Simulation summary

Q: What does PET-OMat-S (machine-learned potential) give for Hf₃Nb₃CN₅ (space group No. 156)?
A: The volume is 11.5 Å3/atom.

Q: What does SevenNet-0 (machine-learned potential) give for PbBi₂RuO₆ (space group No. 25) (remark: doubtful: it relaxed to a cell whose proportions differ from the given one's by over 8%)?
A: The volume is 16.6 Å3/atom.

Task: estimate the SevenNet-l3i5+D3(BJ) (machine-learned potential) result for SrPbTi₂O₆ (space group No. 38) (biaxially strained by -3% in the (001) plane).
Answer: volume 13.0 Å3/atom

Task: estimate the PBE+D3(BJ) result for ordered InSe₀.₅S₀.₅ (space group No. 160) (uniaxially strained by -0.75% along [0001]).
Answer: volume 27.6 Å3/atom

Q: What does PBE give for K2NaScF6 (space group P4/mmm) (-0.8% biaxial strain in the (110) plane)?
A: The volume is 15.9 Å3/atom.
Measurements on unstrained K2NaScF6 (Fm-3m) find a volume of 15.20 Å³/atom (diffraction).

Task: estimate the LDA result for CoPd₃Ge₂Si₂ (space group No. 6) (at 3 GPa).
Answer: volume 13.9 Å3/atom

Task: estimate the PBEsol result for PtGa₄ (space group No. 69).
Answer: volume 18.0 Å3/atom

Task: estimate the PBEsol result for Au₄NF (space group No. 215) (at 2.5 GPa) (remark: doubtful).
Answer: volume 18.1 Å3/atom

Q: What does PBE give for HfZr3CN3 (space group R3m) (-1.2% biaxial strain in the (0001) plane)?
A: The volume is 12.1 Å3/atom.

Task: estimate the PBE result for monoclinic HfO₂ (biaxially strained by +0.75% in the (001) plane).
Answer: volume 11.8 Å3/atom
In the lab, unstrained HfO2 (P21/c) shows a volume of 11.53 Å³/atom (diffraction).

Q: What does PBE+D3(BJ) give for NbWSn₂S₈ (space group No. 25)?
A: The volume is 20.6 Å3/atom.

Task: estimate the PBEsol result for cubic ZrO.
Answer: volume 11.6 Å3/atom
Measurements on ZrO (Fm-3m) find a volume of 12.33 Å³/atom (diffraction).